Simulation summary

## TiW3 in Fm-3m, (110) surface, 4.4 Å film
mBEEF results
E_vac − EF: 4.68 eV

## (010)-oriented FePd2Ni6 surface in C2/m, 5.3 Å slab
HSE06 results
E_vac − EF: 4.26 eV

## (100)-oriented ZrCoSi surface in P4/nmm, 9.3 Å slab
LDA results
E_vac − EF: 4.10 eV

## ZrTe in P4/nmm, 2D sheet, layer count 3
r²SCAN+rVV10 results
E_vac − EF: 3.65 eV

## CoPt3 in R-3m, (11-20) surface, 8.2 Å film
HSE06 results
E_vac − EF: 4.80 eV

## (110)-oriented TaMo3 surface in Fm-3m, 6.7 Å slab
HSE06 results
E_vac − EF: 4.74 eV

## Mg2Pd4Sn3, thin (001)-oriented layer, ~9 Å thick ({0001} of the parent hexagonal lattice), outermost Sn replaced by Ga
PBEsol results
E_vac − EF: 4.66 eV

## (100)-oriented Al3B2As5 surface in I-4m2, 5.6 Å slab
HISS results
remark: doubtful
E_vac − EF: 5.06 eV

## VSe2 in P-6m2, 2D sheet, layer count 4
optB88-vdW results
remark: doubtful
E_vac − EF: 5.57 eV
experiment: VSe2 (P-3m1): work function = 5 eV (film, 1 layer, 300 K, synchrotron photoemission)

## (10-10)-oriented Ag5Al surface in P-62m, 8.6 Å slab
r2SCAN results
E_vac − EF: 4.25 eV

## (100)-oriented CaMgIn surface in P4/nmm, 13.4 Å slab
HSE06 results
E_vac − EF: 3.21 eV

## (100)-oriented V4NiGa surface in Cmmm, 9.8 Å slab
HISS results
E_vac − EF: 4.35 eV

## Cu5Si in P-62m, (10-10) surface, 15.2 Å film
PBEsol results
E_vac − EF: 4.58 eV

## (001)-oriented HfGe surface in Fm-3m, 21.5 Å slab
optB88-vdW results
E_vac − EF: 4.54 eV

## (110)-oriented RhAl4Ge surface in I41/amd, 8.4 Å slab
PBEsol results
E_vac − EF: 4.39 eV

## Sc4ZrRu5 in P4/mmm, (110) surface, 9.0 Å film
HSE06 results
E_vac − EF: 3.95 eV